* BaMoN₂ (P4/nmm): GGA-PBEsol V/N 15.9 Å^3/atom
* MgSnCl₆ (R3̄): r²SCAN conduction-band effective mass 0.78 m_e
* Sr₂CN₂F₂ (P3̄m1), ε_[11̄00] = +1%, uniaxial: WC ΔE vs. the undeformed cell 0.340 meV atom⁻¹, axial stress under uniaxial loading (tensile positive) 0.698 GPa
* MgNb₂S₆ (C2/m): GGA-PBEsol bulk modulus B 25 GPa
* Mg₂YAs₂ (P3̄m1): HSE formation energy from the elements -1.01 eV atom⁻¹
* CuAgIn2Se2Te2 (P1): r²SCAN (remark: doubtful: the gap is so narrow that the bands may be inverted) conduction-band effective mass 0.04 m_e
* orthorhombic mercury oxide, sheared by +2.25% between the [100] and [001] axes: HSE06+D3 (remark: doubtful: two programs disagree under rVV10) calculated band gap 2.59 eV [measured: unstrained HgO (Pnma): band gap 2.2 eV (at an unstated temperature)]
* Cs₂Ag₂HfSe₂S₂ (C2): GGA-PBEsol conduction-band effective mass 0.32 m_e